crystal & symmetry & system & method & remark & result & experimental value \\
\hline
monoclinic Zr$_2$CN & C2/m, #12 & (001) in-plane biaxial strain of +3.6% & LDA & - & calculated band-gap energy 0.00 eV & - \\
PbBr$_2$ & - & 2D form & PBE & - & calculated minimum direct band gap 3.182 eV & - \\
monoclinic AlY$_2$BN$_4$ & Cm, #8 & under an applied pressure of 5 GPa & PBE & - & mean atomic volume 12.7 Å^3/atom & - \\
GeSi5C6 & P3m1 & - & r²SCAN & - & mean atomic volume 10.6 Å^3/atom & - \\
trigonal GaInPAs & P3m1, #156 & biaxially strained by -2.4% in the (0001) plane, cell otherwise fixed & GFN1-xTB (tight binding) & - & lowest q = 0 optical phonon frequency ν$_{opt}$ (minus sign if imaginary) 28.00 cm^-1 & - \\
trigonal ZnMgAsF & P3m1, #156 & under an applied pressure of 6 GPa & r²SCAN & - & mean atomic volume 18.4 Å^3/atom & - \\
monoclinic NiPt$_2$ZrGe$_4$ & Pm, #6 & [010] axis strained uniaxially by -1% & r²SCAN & - & density of electronic states g(E) within roughly 0.2 eV on either side of the Fermi level 0.452 states/eV per atom & - \\
monoclinic Ga$_8$In$_2$As$_5$Sb$_5$ & Cm, #8 & (001) in-plane biaxial strain of -2% & PET-OMat-S (machine-learned potential) & - & strain energy per atom 6.953 meV per atom; half-trace of the in-plane stress tensor (compression negative) -2.028 GPa & - \\
Fe7PtPd6 & P4/mmm & +1.5% biaxial strain in the (001) plane & EAM (force field) & - & mean atomic volume 13.3 Å^3/atom & - \\
Sr3MgNb2O9 & P-3m1 & - & SevenNet-l3i5 (machine-learned potential) & without LO-TO splitting & ω$_{max}$(Γ) 811 cm^-1 & - \\
monoclinic ZrHfCl$_8$ & P2, #3 & - & PBE & doubtful: it includes the strain energy of another functional's geometry & enthalpy of formation -1.88 eV per atom & - \\
hexagonal InN & - & - & PBEsol & without LO-TO splitting & ω$_{max}$(Γ) 565 cm^-1 & InN (F-43m): highest zone-centre phonon 457 cm⁻¹ (film, Raman scattering) \\